Simulation summary

As measured, YN (Fm-3m) has a volume of 14.65 Å³/atom (diffraction). r²SCAN0 gives B1 YN a volume of 14.6 Å³ per atom.
rev-vdW-DF2 predicts that Heusler Ni2NbGa has a volume of 13.2 Å³ per atom.
OFR2 predicts that 2H-MoSe2 has a volume of 20.8 Å³ per atom.
In the lab, BN (F-43m) shows a volume of 5.91 Å³/atom (diffraction). HSE06+D3 predicts that BN (F-43m) has a volume of 5.7 Å³ per atom.
In the lab, Zn2MoO4(SeO3) (P21) shows a volume of 13.87 Å³/atom (293 K, diffraction). optB86b-vdW gives monoclinic Zn2MoO4(SeO3) (P2_1) a volume of 13.9 Å³ per atom.
Measurements on Cs2HfF6 (P-3m1) find a volume of 19.65 Å³/atom (diffraction). DFT (PBEsol) predicts that trigonal Cs2HfF6 (P-3m1) has a volume of 19.3 Å³ per atom.
Measurements on Ca3ZrSi2O9 (P21/c) find a volume of 13.05 Å³/atom (diffraction). DFT (PBEsol) gives baghdadite (Ca3ZrSi2O9) a volume of 12.9 Å³ per atom.
HSE06+D3 gives inverse spinel NiFe2O4 (Imma) (remark: D3 may have made this false) a volume of 10.2 Å³ per atom.
When LuPd (Pm-3m) is measured, the volume is 19.91 Å³/atom (diffraction). AM05 gives CsCl-type LuPd a volume of 19.6 Å³ per atom.
Experiment gives ErBiW2O9 (Pnma) a volume of 13.79 Å³/atom (293 K, diffraction). MS2 predicts that orthorhombic ErBiW2O9 (Pnma) has a volume of 13.5 Å³ per atom.
rVV10 gives tetragonal BaMn2As2 (I4/mmm) a volume of 22.5 Å³ per atom.
Experiment gives RbH2PO4 (Fdd2) a volume of 13.04 Å³/atom (diffraction). revPBE predicts that RbH2PO4 (I-42d) has a volume of 14.6 Å³ per atom.